Simulation summary

* Ca₃Se₂Te (No. 164), at 1 GPa: DD-PBE0 calculated band-gap energy 2.4 eV
* Ga₂Au₂ScCa (No. 164), at 4 GPa: PBEsol calculated band-gap energy 0.0 eV
* Nb₂Pb₂O₇ (No. 36): HISS calculated band-gap energy 4.3 eV
* Ca₂O₂Cl₃ (No. 12), -1% uniaxial strain along [100]: MN15-L calculated band-gap energy 0.0 eV
* PbHfS₃Te (No. 156), on the lattice of HfSnS3Te: HSE06 calculated band-gap energy 0.0 eV
* Ga₂ZnSe₄ (No. 111): r2SCAN50 calculated band-gap energy 4.7 eV [experiment: Ga2ZnSe4 (phase not stated): band gap 2.2 eV (298 K, approximate)]
* RhTi₂C (No. 194), on the lattice of V2RhC: HSEsol+SOC calculated band-gap energy 0.0 eV
* 4H-ZnS, +1.2% uniaxial strain along [11-20]: AM05 calculated band-gap energy 2.2 eV [experiment: unstrained ZnS (4H, P63mc): band gap 3.85 eV]
* SnAg₂MgS₄ (No. 121): B3PW91 calculated band-gap energy 2.0 eV
* IrRbS₂ (No. 160), on the lattice of CsIrS2: GLLB-SC calculated band-gap energy 2.3 eV
* Pt₄Ti₃ (No. 139), +0.8% uniaxial strain along [100]: HSE06 calculated band-gap energy 0.0 eV
* Zn₃Cd₅Se₄Te₄ (No. 160): HSEsol calculated band-gap energy 0.8 eV
* Ga₃Ca₂ (No. 71), on the lattice of Ca2Al3: SOGGA calculated band-gap energy 0.0 eV
* AuPd (Pmma), on the lattice of AuAg: LDA calculated band-gap energy 0.0 eV
* MgSbO₂F (No. 11), -1% uniaxial strain along [001]: LDA (VWN) calculated band-gap energy 3.3 eV
* Na₂RbCs₃As₂ (No. 156): HSE06 calculated band-gap energy 0.7 eV
* ordered In₀.₅Ga₀.₅N (No. 166): r2SCANh calculated band-gap energy 1.7 eV [experiment: In0.5Ga0.5N (alloy, wurtzite, P63mc): band gap 1.75 eV (film, 295 K, optical absorption)]
* Sc₃Te₂S₂ (No. 12): PBEsol calculated band-gap energy 0.0 eV
* ZnNiNa₂O₄ (No. 10), +1.2% uniaxial strain along [100]: HISS (remark: doubtful) calculated band-gap energy 1.8 eV
* AlCu₂BSe₄ (No. 82): DD-r2SCANH calculated band-gap energy 2.7 eV
* ScBiSe3 (P21/m): GLLB-SC calculated band-gap energy 1.9 eV
* Sc₂Ba₂AsP (No. 74): PBEsol calculated band-gap energy 0.0 eV
* Ni₃Pt₂ (No. 166): r2SCAN calculated band-gap energy 0.0 eV
* TaCo2Al (Fm-3m), -2.25% biaxial strain in the (001) plane, other dimensions held: HSE06 calculated band-gap energy 0.0 eV